compound  space group  case  theory  remark  result  lab value
AuNaO<sub>2</sub>  Cmcm  (100) facet, 3.6 Å film  HISS  -  ionization potential (IP) 6.40 eV  -
Hf<sub>3</sub>Se  Cmcm  (110) facet, 10.1 Å film  AM05  -  work function 3.15 eV  -
MoNb<sub>4</sub>  I4/m  -  GGA-PBEsol  -  mean density of states in a window of roughly ±0.2 eV centred on E<sub>F</sub> 1.118 states/eV per atom; Voigt–Reuss–Hill shear modulus 40.51 GPa; Young's modulus (Voigt–Reuss–Hill average) 113.8 GPa; elastic tensor component C<sub>11</sub> 263.1 GPa; elastic tensor component C<sub>12</sub> 171.2 GPa; elastic tensor component C<sub>13</sub> 154.0 GPa  -
Hg6S2Se3Te  P-4m2  neutral S vacancy, 24-atom cell, from the pure elements  GGA-PBEsol  -  formation energy E<sub>f</sub> 1.17 eV  -
Pt<sub>3</sub>Hf<sub>2</sub>S<sub>7</sub>Se<sub>3</sub>  Cm  two-dimensional crystal, 1 layer  PET-OMat-S+D3(BJ) (machine-learned potential)  -  enthalpy of formation -0.73 eV/atom  -
CuNbO3  P-1  (010) surface, 18.0 Å film  GGA-PBEsol  -  calculated smallest valence-to-conduction band gap at the same k-point 1.182 eV  bulk CuNbO3 (C2/m): smallest direct gap = 2.09 eV (powder, diffuse reflectance)
Au5Zn4Ge  P4/mmm  (110) surface, 6.8 Å film  GGA-PBEsol  -  mean density of states in a window of roughly ±0.2 eV centred on E<sub>F</sub> 0.383 states/eV per atom  -
Au<sub>2</sub>LaGe<sub>2</sub>  I4/mmm  point defect V<sub>Au</sub><sup>0</sup>, 25-atom cell  r²SCAN  -  average displacement of first-nearest-neighbor atoms away from the defect site -0.096 Å; largest atomic shift in the host crystal 0.124 Å  -
L12 FePd3  Pm-3m  (311) surface, 3.5 Å film  AM05  -  mean density of states in a window of roughly ±0.2 eV centred on E<sub>F</sub> 0.865 states/eV per atom; spin polarisation of the electronic states near the Fermi level -47.74 %; maximum site-projected spin moment 3.459 μB  -
BaSiSe3  C2/m  As substituting for Se (3-fold site), 4.17% As  HSE  doubtful  calculated largest gap near E<sub>F</sub> 1.487 eV  -
Zn<sub>4</sub>Ag<sub>3</sub>LiPd<sub>4</sub>Ba<sub>4</sub>  R3m  -  HSE  -  volume per atom 25.4 Å3/atom  -
Rh<sub>2</sub>CoSe<sub>4</sub>  Fd-3m  -  r²SCAN  -  volume per atom 18.5 Å3/atom  -
SnAuScS<sub>2</sub>Se  Cmcm  point defect Pb<sub>Au</sub>, 1 in 6  r²SCAN  -  calculated gap between the highest occupied and lowest unoccupied levels 0.000 eV  -
Al<sub>2</sub>Mo<sub>2</sub>Ti<sub>3</sub>C<sub>3</sub>  R3m  point defect O<sub>i</sub><sup>0</sup>, 40-atom cell  r²SCAN  -  largest atomic shift in the host crystal 0.126 Å  -
NiPt<sub>2</sub>Co  R-3m  (11-20) facet, 12.0 Å film  MACE-MPA-0 (machine-learned potential)  -  E<sub>surf</sub> 2.08 J/m^2  -
Cd2Hg2S3Se  Pm  I substituting for Se, 1 in 4  r2SCAN+rVV10  doubtful  substitution energy E<sub>sub</sub> 0.27 eV  -
Bi<sub>2</sub>GaZr<sub>3</sub>Hf<sub>3</sub>  P-62m  (10-10) facet, 19.7 Å film  GGA-PBEsol  -  work function 3.76 eV  -
In<sub>2</sub>Ag<sub>3</sub>Sb<sub>2</sub>  P-1  -  r²SCAN  doubtful: the cells may differ in a second way, such as a distortion that only some of them made, so their differences needn't come from the stated change  mean density of states in a window of roughly ±0.4 eV centred on E<sub>F</sub> 0.322 states/eV per atom  -
AlMoCrV<sub>3</sub>  I4/mmm  -  r2SCAN-L  -  calculated bandgap energy 0.00 eV  -
AuYbSb  -  thin (10-10)-oriented layer, about 8 Å thick, with Cu for the outermost Au  HSE  doubtful  calculated smallest valence-to-conduction band gap at the same k-point 0.606 eV  -
GaCuPd<sub>6</sub>  P4/mmm  point defect C<sub>i</sub><sup>0</sup>, 32-atom cell, from the pure elements  r2SCAN+rVV10  -  formation energy E<sub>f</sub> 1.74 eV  -
AgSbS  Pnma  (100) facet, 6.2 Å film  HSE12s+SOC  -  calculated smallest valence-to-conduction band gap at the same k-point 1.427 eV  -
In<sub>3</sub>P<sub>2</sub>Sb  Cm  point defect Zn<sub>In</sub> (site 6 of 6), 1 in 18  rMS-RPBEl  doubtful: it includes the strain energy of another functional's geometry  substitution energy E<sub>sub</sub> 0.15 eV  -
CdAg<sub>2</sub>GeTe<sub>4</sub>  I-4  -  mTASK  -  harmonic mean of the directional hole effective masses 0.221 mₑ  -
Zn<sub>10</sub>Cu<sub>2</sub>Mg  P-1  point defect Pt<sub>Cu</sub> (site 2 of 2), 1 in 4  r²SCAN  -  mean density of states in a window of roughly ±0.4 eV centred on E<sub>F</sub> 0.260 states/eV per atom  -
Ba2HgAsP  Cmc21  -  TPSS  doubtful: it includes the strain energy of another functional's geometry  mixing enthalpy with respect to Cmc21 Ba<sub>2</sub>HgAs<sub>2</sub> and Cmc21 Ba<sub>2</sub>HgP<sub>2</sub> -4.914 meV atom⁻¹  -
GeTe2  -  (001) film, about 12 Å thick, with Se for the outermost Te  GGA-PBEsol  -  mean nearest-neighbour (NN) spacing 2.539 Å; thickness d from the bottommost to the topmost atom 9.295 Å; d<sub>NN</sub> between a substituted site and the rest of the film 2.385 Å  -
alpha-Sb<sub>2</sub>Te<sub>3</sub>  -  point defect Se<sub>Sb</sub>, 1 in 14  rVV10  -  substitution energy E<sub>sub</sub> 1.10 eV  -
InSbTe<sub>2</sub>  -  point defect Se<sub>Te</sub> (5-fold site) in a sheet, 1 in 16  GGA-PBEsol  -  unit-cell edge length a 4.412 Å; lattice constant b 4.414 Å; thickness d from the bottommost to the topmost atom 9.282 Å; average distance from the impurity site to the 5 nearest atoms 2.950 Å; ΔA<sub>atom</sub>/A<sub>atom</sub> -0.480 %  -
Ag<sub>2</sub>Au<sub>2</sub>Mg<sub>3</sub>  R-3m  -  DFT-LDA  -  mean density of states in a window of roughly ±0.2 eV centred on E<sub>F</sub> 0.289 states/eV per atom  -
Al<sub>9</sub>Rh<sub>2</sub>Cu<sub>4</sub>  R3  -  PET-OMat-S (machine-learned potential)  -  isotropic aggregate V<sub>S</sub> 3.572 km/s; Debye temperature from elastic constants 477.2 K  -
Sc<sub>6</sub>GeS<sub>5</sub>  C2/m  -  GGA-PBEsol  -  mean density of states in a window of roughly ±0.4 eV centred on E<sub>F</sub> 0.429 states/eV per atom; Voigt–Reuss–Hill shear modulus 60.80 GPa; Young's modulus (Voigt–Reuss–Hill average) 152.4 GPa; ν (Hill average) 0.253; speed of sound (longitudinal, polycrystalline) 6.819 km/s; isotropic aggregate V<sub>S</sub> 3.920 km/s  -